TlBS3 (P21/c): calculated and measured properties

Volume: lab: 21.44 Å³/atom (diffraction) | calculated: PET-OMat-S (machine-learned potential) 23.18 Å³/atom; r2SCAN+rVV10 21.12 Å³/atom; PBEsol 20.73 Å³/atom; PBE 23.4 Å³/atom; r²SCAN 22.07 Å³/atom